Simulation summary

formula, symmetry, case, theory, remark, result, experiment
BiSbTe3, "P2/m, No. 10", -, PBE+D3(BJ), -, cell volume per atom 33 Å^3/atom, -
Nb2TiVO8, Cm, -, DFT (LDA), -, heat of formation -2.9 eV atom⁻¹, -
SnSeS, "P1, No. 1", -, HSE06@PBE, -, "computed direct gap Eg,dir 1.653 eV", -
SnPbSi2CGe3, "Pm, No. 6", -, LAK, doubtful: it includes the strain energy of another functional's geometry, heat of formation 0.4 eV atom⁻¹, -
MoReS4, "Pm, No. 6", "atomically thin sheet, 2 layers", r2SCAN+rVV10, -, "near-Fermi-level density of states (DOS, window half-width ≈ 0.2 eV) 0.516 states/eV per atom", -
Heusler LiPd2Ga, -, -, DFT-PBEsol, doubtful, "near-Fermi-level density of states (DOS, window half-width ≈ 0.4 eV) 0.361 states/eV per atom", -
VPt3(111) surface, "Pm-3m, No. 221", 11.3 Å film, DFT-PBEsol, -, "near-Fermi-level density of states (DOS, window half-width ≈ 0.2 eV) 1.153 states/eV per atom; degree of spin polarisation around EF 60.37 %; maximum local spin moment 1.510 μ_B", -
t-hafnia(100) surface, -, 16.0 Å film, DFT-PBE, doubtful: it includes the strain energy of another functional's geometry, surface energy γ 1.2 J m⁻², -
BaMn2P2(101) surface, "I4/mmm, No. 139", 7.3 Å film, DFT-PBE, -, "near-Fermi-level density of states (DOS, window half-width ≈ 0.2 eV) 0.811 states/eV per atom; degree of spin polarisation around EF -48.20 %; maximum local spin moment 2.896 μ_B", -
aluminium phosphide (AlP), -, "(110)-oriented film, about 10 Å thick, with As for the outermost P", HSE06@PBE, -, E_vac − E_CBM 4.4 eV, -
ferroelectric LN, -, -, DFT-r2SCAN, -, single-crystal elastic constant C44 58.78 GPa; polycrystalline Poisson's ratio ν (Hill average) 0.260; polycrystalline longitudinal sound velocity 6.662 km s⁻¹; polycrystalline shear wave velocity 3.796 km s⁻¹; Debye temperature derived from elastic moduli 572.2 K, "C44 = 59.5 GPa (trigonal ferroelectric, point group 3m, single crystal, 298 K, impedance spectroscopy resonance), Poisson's ratio = 0.25, longitudinal speed of sound = 6.57 km/s (acoustic velocity for backward Brillouin scattering), transverse speed of sound = 3.777 km/s (trigonal, single crystal, 293 K, Hill average of single-crystal constants, adiabatic, resonance), Debye temperature = 560 K (calorimetric, approximate; same value from elastic constants)"
Zr3TaSe8, "P2/m, No. 10", "atomically thin sheet, 1 layer", PBE+D3(BJ), -, computed energy gap 0.0 eV, -
Sr2Cl2BrI(11-20) surface, "R3m, No. 160", 4.8 Å film, revPBE+D3, -, VBM depth below vacuum 5.9 eV, -
nickel disilicide (NiSi2), "P-3m1, No. 164", "(11-20) face, 5.7 Å film", DFT-PBEsol, -, computed energy gap 0.0 eV, -
Re2B, "I4/mcm, No. 140", -, DFT (LDA), -, cell volume per atom 11 Å^3/atom, -
Ti3Mo3C4Si2, "P3m1, No. 156", "Hf-on-Mo substitution (site 2 of 3), 16.7% Hf", DFT-PBEsol, -, "near-Fermi-level density of states (DOS, window half-width ≈ 0.4 eV) 0.446 states/eV per atom", -
Ge3C(11-20) surface, "P-6m2, No. 187", 3.6 Å film, DFT-PBEsol, -, average nearest-neighbour interatomic distance 2.055 Å; film thickness measured between the outermost atomic centers 3.219 Å; minimum nearest-neighbour distance 1.389 Å, -
In5GaAlN7, "R3m, No. 160", "neutral missing N atom (site 4 of 7), 42-atom cell, from the pure elements", PET-MAD-S 1.6 (machine-learned potential), -, ΔEf 1.1 eV, -
In6AsSb5, "P3m1, No. 156", -, DFT-PBEsol, -, incompressibility 44 GPa, -
L10 NiPt, P4/mmm, -, DFT-PBE, -, lattice constant a 2.715 Å; lattice constant c 3.633 Å; theoretical density 15.74 g/cm3; average nearest-neighbour interatomic distance 2.643 Å; minimum nearest-neighbour distance 2.643 Å, -
PtPdGe2(010) surface, "Pmc2_1, No. 26", 12.3 Å film, PET-OMAD-S (machine-learned potential), -, surface energy γ 1.7 J m⁻², -
AgAl4(10-11) surface, "R-3m, No. 166", 7.5 Å film, vdW-DF2, -, computed energy gap 0.0 eV, -
ε-FeSi-type nickel monosilicide(001) surface, -, 4.5 Å film, DFT-PBE, doubtful: it includes the strain energy of another functional's geometry, surface energy γ 0.9 J m⁻², -
HfSnS4, "P2/m, No. 10", "atomically thin sheet, 2 layers", rev-vdW-DF2, -, "computed direct gap Eg,dir 0.942 eV", -
PbCd2SeTe2, Cm, -, PET-MAD-S 1.6 (machine-learned potential), -, heat of formation -0.6 eV atom⁻¹, -
SrCuO2(001) surface, "Cmcm, No. 63", 4.0 Å film, DFT-PBE, -, surface energy γ 0.8 J m⁻², -
ordered InP0.25As0.75, "R3m, No. 160", "neutral missing As atom (site 1 of 3), 32-atom cell", DFT-PBE, -, computed energy of the lowest unoccupied state relative to the highest occupied state 0.000 eV, -
cesium tin tribromide (CsSnBr3), "R-3m, No. 166", -, DFT-PBE, -, lattice constant a 8.335 Å; lattice constant c 10.20 Å; theoretical density 3.987 g/cm3; average nearest-neighbour interatomic distance 3.190 Å; average distance from Cs to its 12 nearest neighbors 4.167 Å, -
Pb5S4Te, I4/m, "(110) surface, 6.7 Å film", DFT-PBEsol, -, E_vac − E_CBM 3.5 eV, -
HfTiRuCu, P4mm, -, DFT-PBEsol, -, heat of formation -0.4 eV atom⁻¹, -
arsenic selenide (As2Se3), "P2_1/c, No. 14", "atomically thin sheet, 2 layers", PBE+D3, -, VBM depth below vacuum 5.1 eV, -
InGaAl2O6, "R3, No. 146", "neutral native O interstitial, 40-atom cell, from the pure elements", DFT-PBEsol, -, ΔEf 2.4 eV, -